How well do first-principles methods describe Ce5Ga3 (I4/mcm)?

### Volume
| source | value | notes |
|---|---|---|
| DFT (r2SCAN) | 26.42 Å³/atom | calculated |
| experiment | 26.94 Å³/atom | diffraction |